DFT results

tetragonal Co2CaSiP (I4mm)
functional: HSE06
density of states within about 0.4 eV of the Fermi energy: 0.229 states/eV per atom

rhombohedral Al2Mo3Ti3 (R32), neutral Ti_Al center, 32-site supercell, all Δμ = 0 relative to the elemental phases
functional: HSE06
remark: doubtful: it includes the strain energy of another functional's geometry
defect formation energy: 1.03 eV

LaAuSi (P63/mmc), Cu substituting for Au, 12.5% Cu
functional: r2SCAN+SOC
density of states within about 0.4 eV of the Fermi energy: 0.500 states/eV per atom

orthorhombic Al2Ti(010) (Pmmn), film thickness 7.5 Å
functional: r2SCAN
WF: 4.02 eV

hexagonal SnCu3(10-10) (P63/mmc), film thickness 14.3 Å
functional: r2SCAN
theoretical E_g: 0.00 eV
expt.: bulk SnCu3 (Cmcm): band gap 0 eV (metallic, no gap)

Cu3Au-type InMg3
functional: MS2
density of states within about 0.4 eV of the Fermi energy: 0.391 states/eV per atom

hexagonal BiBaLi(11-20) (P63/mmc), film thickness 5.0 Å
functional: r2SCAN
surface energy per unit area: 0.54 J/m²

tetragonal VSiSb(100) (P4/nmm), film thickness 8.8 Å
functional: HSE06
WF: 4.23 eV

cubic Ir3Fe (Pm-3m), Mo_Fe center, 11.1% Mo-doped
functional: PBEsol+DMFT
max. long-lived d moment (PM state): 1.221 μ_B
largest instantaneous d-shell moment m_inst: 2.182 μ_B

4H(b)-TaSe2, vanadium on the tantalum site (site 2 of 2), 25% V-doped
functional: r2SCAN+D3(BJ)
remark: doubtful
lattice constant c: 25.11 Å

Ba4SiGeO8 (Pm)
functional: DD-RSH-CAM
theoretical E_g: 7.56 eV

tetragonal CuCoTi2(110) (P4mm), film thickness 6.4 Å
functional: PBEsol
magnetic moment: 0.00 μ_B/atom